Simulation summary

Mn₃Cl₂ (P3̄m1, No. 164); r²SCAN; formation energy per atom: -0.70 eV atom⁻¹
ZrTi₄Be₅ (P4/mmm, No. 123); r²SCAN; G-modulus: 80 GPa; tensile modulus: 198 GPa
Mo4CoB3 (I4/mcm); PBE; formation energy per atom: -0.41 eV atom⁻¹
LaSn (P4/mmm, No. 123); PBE; density: 7.07 g/cm³; decomposition energy (negative if stable): 77 meV atom⁻¹; cohesive energy per atom: 4.43 eV atom⁻¹; density of states at the Fermi energy: 0.93 per eV per atom
LiMg₂Sn (F4̄3m, No. 216); r²SCAN; density: 3.44 g/cm³; cohesive energy per atom: 2.25 eV atom⁻¹; density of states at the Fermi energy: 0.29 per eV per atom
HgTeI₆ (P1, No. 1); PBE; atomic volume: 49.4 Å^3/atom
HgCdZn₂Te₄ (I4̄, No. 82); r2SCAN+rVV10; atomic volume: 31.2 Å^3/atom
Cu₂Be₇Te₈ (Imm2, No. 44); HSE06; calculated electronic band gap: 1.46 eV
NaLi₃Zn₂O₄ (C2, No. 5); r²SCAN; total magnetic moment per atom: 0.00 μB per atom
GdScAu₂ (Fm3̄m, No. 225); r²SCAN; largest atomic magnetic moment: 7.12 μ_B; volume magnetization μ0M: 0.00 T; abs(P(EF)): 0.0 %; min(E_non-FM) − EFM: -21 meV per magnetic atom
Li₃YP₂ (P3̄m1, No. 164); r²SCAN; bulk elastic modulus: 65 GPa
PbAl(OH)2F3 (P-1); HSE06; calculated electronic band gap: 5.93 eV
CuCo₂FeS₄ (C2, No. 5); r2SCAN linear response, Monte Carlo; T_N (linear response): 534 K
LiSi₂BO₆ (I4̄, No. 82); DD-r2SCANH; DD-r²SCANH direct–fundamental gap difference Eg,dir − Eg: 0.01 eV
Tl₂SiBr₆ (Fm3̄m, No. 225); PBE; total magnetic moment per atom: 0.00 μB per atom
NaBaOs₂O₆ (P4/mmm, No. 123); r²SCAN; total magnetic moment per atom: 0.00 μB per atom
half-Heusler LiMgP (F4̄3m, No. 216); r²SCAN; atomic volume: 17.9 Å^3/atom
NbFeSi (Pnma, No. 62), no spin; r²SCAN; formation energy per atom: -0.48 eV atom⁻¹
Rb₂Mn₄S₅ (C2/m, No. 12); PBE; largest atomic magnetic moment: 3.50 μ_B; volume magnetization μ0M: 0.00 T
BiSCl (P2₁/m, No. 11); HSE06; calculated electronic band gap: 2.50 eV [observed: BiSCl (Pnma): band gap 1.89 eV (experimental value quoted from Springer Materials)]
Ba2MnZn2As2O2 (I4/mmm); r²SCAN; atomic volume: 19.3 Å^3/atom
Sc₃Pd₄ (R3̄, No. 148); r²SCAN; atomic volume: 17.4 Å^3/atom
NbNiPt (P4₂nm, No. 102); r²SCAN; density: 13.09 g/cm³; decomposition energy (negative if stable): 28 meV atom⁻¹; cohesive energy per atom: 6.10 eV atom⁻¹; density of states at the Fermi energy: 0.49 per eV per atom
CaTi₂O₄ (I4₁22, No. 98); r²SCAN; density: 4.07 g/cm³; decomposition energy (negative if stable): 113 meV atom⁻¹; cohesive energy per atom: 6.41 eV atom⁻¹
CsYTe₄ (P4/nbm, No. 125); HSE06; calculated electronic band gap: 0.70 eV
Zr₂NiRh₅B₂ (I4/mmm, No. 139); r²SCAN; total magnetic moment per atom: 0.00 μB per atom
Sr3Sc2O5Br2 (I4/mmm); r2SCAN0; formation energy per atom: -3.31 eV atom⁻¹
Rb₂LiGaF₆ (Fm3̄m, No. 225); PBEsol; atomic volume: 13.6 Å^3/atom [observed: Rb2LiGaF6 (R-3m): volume 14.17 Å³/atom (diffraction)]
Na₂SnSe₃ (C2/m, No. 12); r2SCAN+rVV10; atomic volume: 24.1 Å^3/atom
NdPtSb (P6₃mc, No. 186); PBEsol; formation energy per atom: -1.11 eV atom⁻¹
Co₄MnSe₄ (P4̄2m, No. 111); r²SCAN; calculated electronic band gap: 0.00 eV
MoAlB MAB phase (Cmcm); r²SCAN; bulk elastic modulus: 225 GPa [observed: bulk modulus 232.9 GPa (layered orthorhombic MoAlB, ceramic, 300 K, resonant ultrasound spectroscopy)]